Crystal & Symmetry & Method & Remark & Result & expt. \\
\hline
Ag$_{2}$CdP$_{2}$S$_{6}$ & C2/c, no. 15 & r²SCAN+rVV10 & - & band gap pressure coefficient 39.3 meV/GPa; calculated V(dE_g/dV) -1.36 eV; calculated logarithmic volume derivative of the minimum direct bandgap -1.36 eV; B 34.5 GPa & - \\
BaCoN$_{3}$ & C2/m, no. 12 & r2SCAN & - & band gap pressure coefficient -35.0 meV/GPa; calculated V(dE_g/dV) 1.43 eV; calculated logarithmic volume derivative of the minimum direct bandgap 1.40 eV; normalized volume derivative of the magnetic moment, (V/M)(dM/dV) 1.17; B 40.9 GPa & - \\
Ba$_{2}$ZnP$_{2}$ & Ibam, no. 72 & r²SCAN+rVV10 & - & band gap pressure coefficient -62.2 meV/GPa; calculated V(dE_g/dV) 2.90 eV; calculated logarithmic volume derivative of the minimum direct bandgap 2.34 eV; B 46.7 GPa & - \\
Pr$_{2}$HfS$_{5}$ & Pnma, no. 62 & r2SCAN & 4f levels left out & band gap pressure coefficient -6.1 meV/GPa; calculated V(dE_g/dV) 0.48 eV; calculated logarithmic volume derivative of the minimum direct bandgap 0.48 eV; B 79.2 GPa & - \\
KCaRhH$_{6}$ & F$\bar{4}$3m, no. 216 & r2SCAN & - & band gap pressure coefficient 4.6 meV/GPa; calculated V(dE_g/dV) -0.18 eV; calculated logarithmic volume derivative of the minimum direct bandgap -0.44 eV; B 39.2 GPa & - \\
CaYAgS$_{3}$ & C2/m, no. 12 & r2SCAN & - & band gap pressure coefficient -51.8 meV/GPa; calculated V(dE_g/dV) 3.41 eV; calculated logarithmic volume derivative of the minimum direct bandgap 3.34 eV; B 65.8 GPa & - \\
Ruddlesden-Popper SrSm$_{2}$Al$_{2}$O$_{7}$ & - & r2SCAN & 4f levels left out & band gap pressure coefficient -6.9 meV/GPa; calculated V(dE_g/dV) 1.30 eV; calculated logarithmic volume derivative of the minimum direct bandgap 1.41 eV; B 189 GPa & bulk modulus 159.8 GPa (polycrystal, sound velocity) \\
KCd(OCN)$_{3}$ & Pnma, no. 62 & r2SCAN & - & band gap pressure coefficient 76.7 meV/GPa; calculated V(dE_g/dV) -2.12 eV; calculated logarithmic volume derivative of the minimum direct bandgap -1.80 eV; B 27.6 GPa & - \\
CuInGa4Te8 & P-42m & r²SCAN+rVV10 & - & band gap pressure coefficient 17.6 meV/GPa; calculated V(dE_g/dV) -0.66 eV; B 37.5 GPa & - \\
dysprosium tungstate & C2/c, no. 15 & r2SCAN & 4f levels left out & band gap pressure coefficient 11.5 meV/GPa; calculated V(dE_g/dV) -0.94 eV; calculated logarithmic volume derivative of the minimum direct bandgap -0.89 eV; B 81.8 GPa & - \\
BaNb$_{2}$O$_{4}$ & Pbcm, no. 57 & r2SCAN & - & band gap pressure coefficient 32.8 meV/GPa; calculated V(dE_g/dV) -5.01 eV; B 153 GPa & - \\
LaPN$_{2}$ & C2/c, no. 15 & r2SCAN & - & band gap pressure coefficient -33.3 meV/GPa; calculated V(dE_g/dV) 2.62 eV; calculated logarithmic volume derivative of the minimum direct bandgap 0.64 eV; B 78.6 GPa & - \\